Simulation summary

When half-Heusler LuPtBi is calculated with SevenNet-0 (machine-learned potential), the volume is 24.8 Å³/atom. In the lab, Li2 O4 S1 (P21/c) shows a volume of 11.70 Å³/atom (diffraction). We ran MACE-MPA-0 (machine-learned potential) on Li2 O4 S1 (space group #63) and found that its volume is 10.3 Å³/atom. When Bi1 O6 Pb2 Ti1 (space group #225) is calculated with DFT-PBEsol, the volume is 13.9 Å³/atom. When La1 Lu1 O3 (space group #11) is calculated with MACE-MPA-0+D3(BJ) (machine-learned potential), the volume is 14.3 Å³/atom. When Mg3 O4 Zn1 (space group #123) is calculated with SevenNet-l3i5 (machine-learned potential), the volume is 9.8 Å³/atom. We ran PET-OMat-S (machine-learned potential) on PbTaO3 (space group Pm-3m) (at 20 GPa) and found that its volume is 12.5 Å³/atom. Measurements on unstrained B1 N1 (F-43m) find a volume of 5.91 Å³/atom (diffraction). We ran rev-vdW-DF2 on B1 N1 (space group #42) (-3.6% isotropic strain within the (010) plane) and found that its volume is 8.3 Å³/atom. We ran MACE-MPA-0 (machine-learned potential) on Mn3Co3S8 (space group R-3m) (+2.4% biaxial strain in the (0001) plane) and found that its volume is 15.8 Å³/atom. When Mo2 S8 V1 W1 (space group #187) is calculated with PBE+D3(BJ), the volume is 17.1 Å³/atom. We ran DFT-PBE on Mg5Zn3O8 (space group R3m) and found that its volume is 9.9 Å³/atom. Experimentally, Ag3SbS3 (R3c) has a volume of 21.94 Å³/atom (diffraction). We ran DFT-PBE on pyrargyrite Ag₃SbS₃ and found that its volume is 23.8 Å³/atom. When CuAu-ordered AlGaAs2 (space group P-4m2) is calculated with DFT-r2SCAN, the volume is 22.8 Å³/atom. When K3CrO3 (space group I-43m) is calculated with PBE+U, the volume is 22.5 Å³/atom. When As2 In2 K1 Y1 (space group #25) (3 GPa) is calculated with DFT (LDA), the volume is 24.4 Å³/atom. In the lab, C1 Si1 (51-layer polytype, R3m) shows a volume of 10.34 Å³/atom (diffraction). When C1 Si1 (space group #187) is calculated with PBE+D3(BJ), the volume is 8.9 Å³/atom. When Ca1 O8 Sc2 Si2 (space group #165) (-1.6% isotropic strain within the (0001) plane) is calculated with rigid-ion Morse (force field), the volume is 14.5 Å³/atom. We ran DFT-PBE on B1 Fe1 Ni1 (space group #69) (-3% isotropic strain within the (010) plane) and found that its volume is 8.6 Å³/atom. When Nb1 Se5 Ta1 (space group #31) is calculated with DFT-PBE, the volume is 36.6 Å³/atom. We ran DFT-r2SCAN on Ga1 In3 Mg2 O8 (space group #166) and found that its volume is 12.2 Å³/atom. We ran TPSS on O6 Ru1 Sr2 Ti1 (space group #123) and found that its volume is 12.2 Å³/atom. We ran DFT-PBEsol on SnSi4Ge5 (space group I-4) (+1.6% uniaxial strain along [001]) and found that its volume is 22.8 Å³/atom. When Hf1 N3 Zr2 (space group #11) is calculated with MACE-MPA-0 (machine-learned potential), the volume is 12.0 Å³/atom. We ran PET-OMAD-S (machine-learned potential) on Ca1 Co2 S4 (space group #227) and found that its volume is 17.7 Å³/atom. When CaSnO3 (Pm-3m) is measured, the volume is 10.97 Å³/atom (diffraction). We ran DFT-PBE on cubic perovskite CaSnO₃ and found that its volume is 13.4 Å³/atom. Experiment gives unstrained CoSi2 (Fm-3m) a volume of 12.87 Å³/atom (diffraction). We ran DFT (LDA) on CaF2-type CoSi₂ (+2% isotropic strain within the (001) plane) and found that its volume is 12.5 Å³/atom. We ran GFN1-xTB (tight binding) on Mo1 S4 W1 (space group #12) and found that its volume is 17.3 Å³/atom. When Al2 Mg1 (space group #69) is calculated with PBE+D3(BJ), the volume is 17.7 Å³/atom. We ran DFT-PBEsol on Ge3 Ni4 Pt3 Si1 (space group #156) (+0.8% isotropic strain within the (0001) plane) and found that its volume is 14.0 Å³/atom. We ran MACE-MPA-0 (machine-learned potential) on C1 Li1 Ni3 (space group #221) and found that its volume is 10.6 Å³/atom. In experiments on LiGeTaO5 (C2/c), the volume is 12.59 Å³/atom (diffraction). We ran PET-OMat-S (machine-learned potential) on LiGeTaO5 (space group C2/c) and found that its volume is 12.9 Å³/atom. When Al1 Ga4 In2 Sc1 Se12 (space group #1) (-0.75% isotropic strain within the (010) plane) is calculated with DFT-PBEsol, the volume is 23.4 Å³/atom. Experiment gives Ni1 O1 (Fm-3m) a volume of 9.12 Å³/atom (diffraction). When Ni1 O1 (space group #166) is calculated with SevenNet-l3i5 (machine-learned potential), the volume is 9.4 Å³/atom.